DFT (r2SCAN) run on CsK2OCl [No. 127] finished: lowest zone-center optical phonon frequency (negative if imaginary) = 17.58 cm-1
SevenNet-l3i5 (machine-learned potential) run on La2AsO2 [No. 139], at the lattice parameters of Y2AsO2 finished: lowest zone-center optical phonon frequency (negative if imaginary) = 105.0 cm-1
DFT (PBEsol) run on SrLaAg2Ga2 [No. 164] (remark: doubtful: it relaxed to a cell whose proportions differ from the given one's by over 8%) finished: lowest zone-center optical phonon frequency (negative if imaginary) = 67.18 cm-1
r2SCAN+D3(BJ) run on argutite (GeO2), shear strain of +1.5% between the [001] and [110] directions finished: total (electronic + ionic) dielectric constant = 12.6 [experimental value: unstrained GeO2 (P42/mnm): static permittivity = 14.5 (single crystal, in the basal plane, infrared reflectance)]
DFT (PBEsol) run on Al3GaC2O2 [Fmm2], -0.8% uniaxial strain along [010] finished: lowest zone-center optical phonon frequency (negative if imaginary) = 172.2 cm-1
HSE03 run on RbK2NaBr4 [No. 10], (001) plane strained biaxially by +1.5% finished: calculated electronic band gap = 5.02 eV
MACE-MPA-0 (machine-learned potential) run on AlB2-type CrB2, (11-20) biaxial strain, ε∥ = +2.25%, ε⊥ = 0 (remark: without LO-TO splitting) finished: maximum zone-center phonon frequency (no LO-TO splitting) = 881 cm-1
DFT (LDA) run on HfZn3 [Pm-3m] finished: heat of formation = -0.21 eV/atom
hybrid DFT (HSE06) run on MoNi4 [I4/m] finished: atomic volume = 11.2 Å³ per atom [experimental value: volume = 11.66 Å³/atom (diffraction)]
MS2 run on TiRuNiAl [No. 216], at the lattice parameters of TiRuRhAl finished: DOS near EF (about ±0.2 eV) = 0.410 states/eV per atom, mean Fermi speed = 3.504 10⁵ m/s, spin polarization near the Fermi level = 61.63 %, maximum local spin moment = 0.659 μB
EAM (force field) run on MoNiAl [P-6m2] (remark: without LO-TO splitting) finished: maximum zone-center phonon frequency (no LO-TO splitting) = 280 cm-1
vdW-DF run on AgSn2 [No. 225], (111) plane strained biaxially by -0.8% finished: lowest zone-center optical phonon frequency (negative if imaginary) = 60.47 cm-1
DFT (r2SCAN) run on 18R-ZnS finished: atomic volume = 19.6 Å³ per atom [experimental value: ZnS (4-layer polytype, P63mc): volume = 19.81 Å³/atom (diffraction)]
vdW-DF2 run on IrSi2 [No. 225] finished: DOS near EF (about ±0.2 eV) = 0.433 states/eV per atom, mean Fermi speed = 6.933 10⁵ m/s, direction-averaged Drude plasma frequency = 6.276 eV, (ρλ)_avg over directions = 9.724 10⁻¹⁶ Ω m²
rVV10 run on MgMoSe4 [C2/c], -3% biaxial strain in the (010) plane finished: lowest zone-center optical phonon frequency (negative if imaginary) = -43.98 cm-1
optB86b-vdW run on AlB2PAs2 [No. 44] finished: calculated electronic band gap = 0.65 eV
DFT (PBEsol) run on AlB2N3 [No. 119], (001) plane strained biaxially by +1% finished: atomic volume = 7.4 Å³ per atom
vdW-DF2 run on LaVO4 [No. 88], initial space group I41/a finished: calculated electronic band gap = 2.88 eV [experimental value: LaVO4 (P21/c): optical gap = 3.4 eV (roughly, from a Tauc plot that assumes an indirect gap, at room temperature, by diffuse reflectance, on a polycrystal)]
DFT (r2SCAN) run on Pd4CuSi3 [No. 123] finished: heat of formation = -0.27 eV/atom
hybrid DFT (HSE06) run on D019 Fe3Ga [No. 194], uniaxial strain ε = -0.8% along [0001] (remark: doubtful) finished: ΔE vs. the undeformed cell = 0.625 meV per atom, σ_uniaxial (tensile > 0) = -2.264 GPa
DFT (PBEsol) run on ordered In0.75Al0.25As [No. 25] finished: atomic volume = 26.7 Å³ per atom
BLYP run on HfO [P-62m] finished: DOS near EF (about ±0.2 eV) = 0.031 states/eV per atom
PET-OMAD-S (machine-learned potential) run on Ga3BP4 [Pmm2] finished: lowest zone-center optical phonon frequency (negative if imaginary) = 88.85 cm-1
hybrid DFT (HSE06) run on Nb3Fe [No. 225] (remark: doubtful: a missing or small moment may come from starting with too little spin, or none; without LO-TO splitting) finished: maximum zone-center phonon frequency (no LO-TO splitting) = 249 cm-1